Calculated properties

Hf$_4$FeNi (P4/mmm, no. 123), same cell size and shape as Ti$_4$FeNi
functional: PET-OMat-S (machine-learned potential)
remark: without LO-TO splitting
top zone-centre optical mode: 265 cm⁻¹

Mg$_4$SO$_3$ (Amm2, no. 38)
functional: DFT-PBEsol
electron band mass: 0.31 mₑ

Sr2CaAu3Si6 (C2/m)
functional: DFT-PBEsol
bulk modulus B: 74 GPa

MgZr3 (Cmcm)
functional: DFT-r2SCAN
average volume per atom: 23.0 Å^3/atom

Ti5Ag (Cmmm)
functional: DFT-r2SCAN
formation energy per atom: 0.07 eV per atom

MnAl2Pd9 (P-3m1)
functional: DFT-r2SCAN
DOS near E$_F$ (about ±0.4 eV): 0.727 states/eV per atom
DOS spin polarization near E$_F$: 0.73 %
largest normal-mode wavenumber at the simulation cell's Brillouin-zone center: 240.9 cm⁻¹
maximum local spin moment: 4.250 Bohr magnetons

Pb4Hg2Se4TeS (Cm)
functional: DFT-HSE06
average volume per atom: 34.3 Å^3/atom

Br6GeScTl (P312, #149), at the lattice parameters of ScTlGeCl6
functional: DFT-r2SCAN
remark: without LO-TO splitting
top zone-centre optical mode: 269 cm⁻¹

ordered Mg$_{0.125}$Cd$_{0.5}$Hg$_{0.375}$S (P3m1, no. 156)
functional: DFT-r2SCAN
formation energy per atom: -0.70 eV per atom

Pb3Sn2S2Se3 (R3m), -1.5% biaxial strain in the (11-20) plane, other dimensions held
functional: HISS+SOC
E$_{strained}$ − E$_{unstrained}$: 7.576 meV atom⁻¹
average in-plane stress (tensile positive): -0.182 GPa

GaB$_3$N$_4$ (Pm, no. 6), same cell size and shape as ScB$_3$N$_4$
functional: PET-MAD-S 1.6 (machine-learned potential)
lowest optical phonon frequency at Γ (imaginary shown as negative): 200.8 cm⁻¹

Ga$_5$Al$_2$SbAs$_6$ (R3m, no. 160), uniaxial strain ε = +3% along [11$\bar{2}$0]
functional: DFT-HSE06
average volume per atom: 24.1 Å^3/atom

L10 NiFe (P4/mmm), +1% biaxial strain in the (110) plane
functional: HSE03
net magnetization: 2.06 Bohr magnetons per atom
expt.: unstrained Fe0.5Ni0.5 (alloy, Fm-3m): saturation moment per atom 1.56 μB (single crystal, 300 K, disordered, volume magnetization)

gold, under biaxial strain of -1.5% in the (111) plane
functional: DFT-HSE06
DOS near E$_F$ (about ±0.2 eV): 0.232 states/eV per atom
avg. Fermi velocity v$_F$: 16.41 10⁵ m/s
average in-plane stress (tensile positive): -2.779 GPa

SnWSSe3 (P3m1)
functional: rVV10
DOS near E$_F$ (about ±0.2 eV): 0.243 states/eV per atom

CuSbN$_2$ (I$\bar{4}$2d, no. 122)
functional: GAM
average volume per atom: 14.1 Å^3/atom

Ca$_3$AgMg$_2$ (P4/mmm, no. 123)
functional: DFT-HSE06
lowest optical phonon frequency at Γ (imaginary shown as negative): 63.78 cm⁻¹

AgZn$_2$I$_5$ (P1, no. 1)
functional: DFT-PBEsol
remark: doubtful: it relaxed to a cell whose proportions differ from the given one's by over 8%
transverse elastic wave velocity in the polycrystal: 1.081 km s⁻¹
θ$_D$ from elastic constants: 107.2 K

copper gallium disulfide (R$\bar{3}$m, no. 166)
functional: WC
remark: doubtful: it includes the strain energy of another functional's geometry
formation energy per atom: -0.38 eV per atom

Mg4La (I4/m)
functional: PET-MAD-S 1.6 (machine-learned potential)
lowest optical phonon frequency at Γ (imaginary shown as negative): 78.32 cm⁻¹

V2H (C2/m)
functional: DFT-PBEsol
average volume per atom: 9.3 Å^3/atom

AgBiF$_4$ (I4$_1$/amd, no. 141)
functional: SevenNet-l3i5 (machine-learned potential)
average volume per atom: 15.8 Å^3/atom

cubic calcium zirconium hexafluoride (Fm$\bar{3}$m, no. 225)
functional: DFT-PBEsol
lowest optical phonon frequency at Γ (imaginary shown as negative): 30.44 cm⁻¹

arsenic(III) selenide (Pnma, no. 62)
functional: rVV10
average volume per atom: 25.8 Å^3/atom
expt.: As2Se3 (P21/c): volume 25.62 Å³/atom (diffraction)